[revPBE+D3] Os (P63/mmc, #194): V/N = 13.9 A^3/atom; vs lab value: volume = 13.98 Å³/atom (diffraction)
[AFQMC] orthorhombic CaZrO3 (Pnma, #62), r2SCAN-optimized structure (remark: in a supercell of 20 atoms, carried to the infinite crystal by the RPA): V/N = 12.8 A^3/atom; vs lab value: volume = 12.87 Å³/atom (diffraction)